Compound & Space group & System & Method & Remark & Result & measured \\
\hline
Na2O2 & Cmce & - & DFT-PBE & - & formation energy with respect to competing phases 8 meV per atom & - \\
ZrI2Cl & Pmmn & gap: HSE06, wavelength: 589, thickness: 500 & r²SCAN+rVV10 with independent particles and HSE06's gap, at long wavelengths & - & n(0) (IPA) 2.77; IPA birefringence Δn(0) in the static limit 1.556 & - \\
KLiBeF4 & P63 & - & DFT-r2SCAN & - & formation enthalpy -3.33 eV per atom & - \\
CoFeO(PO4) & C2/c & element: Co & PBEsol+U+V & - & mean Hubbard parameter U from linear-response calculations 7.86 eV; linear-response inter-site V averaged over the ligands 1.05 eV; d character of the VBM (PBEsol+U+V) 16 % & - \\
FeVO3 & P6_3/mmc & - & r²SCAN+rVV10 & - & mass per unit volume 4.92 g/cm3; formation energy with respect to competing phases 117 meV per atom; cohesive energy 5.80 eV per atom & - \\
Ti5O7Cl6 & C2 & - & DFT-r2SCAN & - & mean atomic volume 28.4 Å3/atom & - \\
NaLi5(CO3)3 & P31 & - & DFT-HSE06 & - & mean atomic volume 9.8 Å3/atom & - \\
ThZrO4 & P-4m2 & - & DD-r²SCANH with spin-orbit coupling & - & calculated VBM–CBM gap 4.95 eV & - \\
MgNiFe4O8 & R3m & - & r²SCAN+U & - & formation enthalpy -1.82 eV per atom & - \\
NiMnF6 & Fm-3m & - & DFT-PBE & - & magnetic moment 0.62 μB/atom & NiMnF6 (LiSbF6 type, R-3): saturation moment per atom = 0.569 μB (4.2 K, magnetization vs 1/H) \\
Cs2AgBi & Cmme & - & r²SCAN+rVV10 & - & mean atomic volume 43.9 Å3/atom & - \\
Ca2CuCoO4 & P4/mmm & - & r²SCAN+U & - & calculated VBM–CBM gap 0.00 eV & - \\
CaF2-type PtGa2 & - & - & DFT-PBEsol & metallic, and in good metals electrons carry most of the heat & electronic thermal conductivity at 300 K from the Wiedemann–Franz law (r2SCAN) 68.00 W m⁻¹ K⁻¹; mean sound velocity (Debye average) 1.66 km/s; fastest elastic wave speed in any crystal direction 4.01 km/s; slowest speed of sound in any crystal direction 1.21 km/s; characteristic acoustic impedance of the polycrystalline material 41.8 MRayl; Cahill–Watson–Pohl κL,min at T = 300 K 0.54 W m⁻¹ K⁻¹ & - \\
arsenolite (As4O6) & Fd-3m & - & r²SCAN+rVV10 & - & mean atomic volume 16.3 Å3/atom & volume = 16.98 Å³/atom (diffraction) \\
TiVO3 & R3c & - & PBE+U & - & mean atomic volume 10.7 Å3/atom & - \\
YOsIrB2 & Fdd2 & - & DFT-PBE & - & G 51.2 GPa; tensile modulus 141 GPa & - \\